- KBiO₂ [R3̄m], in the RbBiO₂ lattice: PBE0@PBE calculated min. direct gap 3.550 eV
- Ga₃AlPAs₃ [Cm]: DFT-r2SCAN calculated min. direct gap 1.411 eV
- niobium nitride [I4₁md]: PBE0@PBE calculated min. direct gap 1.782 eV
- GeBi₃SbTe₇ [P3m1]: optB88-vdW calculated min. direct gap 0.337 eV
- indium disilicate [C2/m], (001) biaxial strain, ε = -2%: HSE06@PBE calculated min. direct gap 4.839 eV
- cubic lead titanate [Pm3̄m]: DFT-HSE06 calculated min. direct gap 2.730 eV
- Au₂BiScO₄ [P3̄m1], (0001) biaxial strain, ε = -0.75%: WC calculated min. direct gap 1.767 eV
- Mn₂P₂S₃Se₃ [Cm], ε_biax = -1.5% in the (001) plane, all other strains zero: PBE0 (remark: doubtful: the step to a band edge, which was taken from another method's bands, may not hold here) calculated min. direct gap 3.007 eV
- zinc-blende CdTe [F-43m], +0.5% biaxial strain in the (110) plane: GW (G0W0@PBE) calculated min. direct gap 1.406 eV; vs experimental value: unstrained CdTe (F-43m): band gap 1.56 eV (bulk)
- In₂Ga₂SSe₃, nanosheet, under an in-plane biaxial strain of -0.75%: HSE06@PBE calculated min. direct gap 2.774 eV
- Ge2NPO [Cc], +2.4% biaxial strain in the (001) plane: DFT-PBEsol calculated min. direct gap 2.108 eV
- t-selenium, (101̄0) biaxial strain, ε = -1.6%: DFT-HSE06 calculated min. direct gap 1.289 eV; vs experimental value: unstrained Se (P3221): smallest direct gap 1.95 eV (at an unstated temperature)
- ordered WS₁.₅Se₀.₅ [Pmm2]: GW (G0W0@PBE) calculated min. direct gap 1.757 eV
- Ba2SrSn3O9 [P-3m1]: DFT-r2SCAN calculated min. direct gap 1.376 eV
- anatase-type zirconia [I4₁/amd]: GW (G0W0@PBE) calculated min. direct gap 5.889 eV; vs experimental value: ZrO2 (monoclinic, P21/c): smallest direct gap 5.3 eV (electron energy loss spectroscopy)
- silica [P6₂22], -1% [112̄0] uniaxial strain: optB88-vdW calculated min. direct gap 6.379 eV; vs experimental value: unstrained SiO2 (P42/mnm): optical gap 8.75 eV (single crystal, 290 K, optical absorption threshold)